DFT results

We ran HSE06 on As1 Cd1 P1 Si1 (space group Cc, #9) and found that its atomic volume is 22.5 Å^3/atom.
As measured, WTe2 (Pmn21) has a work function of 4.9 eV ((001) face, laser ARPES). When a nanosheet of monoclinic 1T'-WTe2 (3-layer stack) is calculated with rVV10, the workfunction is 4.63 eV.
When Sn substituting for Pb in a sheet of CaPb2O2Cl2 (1 in 10) is calculated with HSE06, the length of lattice vector a is 3.849 Å, the length of lattice vector b is 12.82 Å, the thickness t measured between outermost atomic centres is 3.878 Å, the ⟨dNN⟩ (dopant site, 3-fold coordination) is 2.159 Å and the areal strain based on area per atom is -0.320 %.
We ran r²SCAN+SOC on Ti4CP2N (space group P-3m1) and found that its density of states within about 0.4 eV of the Fermi energy is 0.407 states/eV per atom.
We ran r²SCAN on the (100) surface of YNiF5 (space group C2/c) (8.1 Å film) (remark: not the ground state) and found that its highest spin moment of any atom is 1.737 μ_B.
We ran r²SCAN+rVV10 on a neutral Br vacancy in Li2PdBr6 (space group P-31m) (27-atom cell, from the pure elements) and found that its formation energy E_f is 1.33 eV.
We ran rVV10 on tantalum at the niobium position (site 2 of 2) in Mo1 Nb2 S8 Sn1 (space group P3m1, #156) (substitution level 1/6) (remark: doubtful) and found that its net magnetic moment of the simulation cell (spin only) is 1.824 μ_B.
When a (10-10)-oriented Ag3 Au2 La3 surface (space group P-62m, #189) (film 6.4 angstroms in thickness) is calculated with optPBE-vdW, the workfunction is 3.33 eV.
We ran GGA-PBEsol on the (10-10) surface of Y2Pt4InGa (space group P-3m1) (11.5 Å film) and found that its surface energy σ is 1.79 J/m^2.
We ran PET-OMat-S (machine-learned potential) on Sc4 Sr1 Zn5 (space group P4/mmm, #123) and found that its Voigt–Reuss–Hill shear modulus is 33.28 GPa, its VRH Young's modulus is 84.30 GPa, its C11 is 83.66 GPa, its C12 is 45.94 GPa, its C13 is 48.61 GPa and its C33 is 88.65 GPa.
When Au4 Ni1 Pd1 Sn8 (space group C2/m, #12) is calculated with r²SCAN, the mass density is 10.01 g/cm^3, the mean nearest-neighbor separation is 2.706 Å, the length of lattice vector a is 18.81 Å, the length of lattice vector b is 4.388 Å, the unit cell dimension c is 7.701 Å and the lattice parameter β (conventional cell) is 96.73 degrees.
When zinc at the thallium position in F6 Fr2 Rh1 Tl1 (space group Fm-3m, #225) (substitution level 1/4) is calculated with GGA-PBEsol (remark: doubtful: the moment doesn't fit the electron count, so bands are partly filled on this k-mesh), the net magnetic moment of the simulation cell (spin only) is 0.741 μ_B and the highest spin moment of any atom is 0.298 μ_B.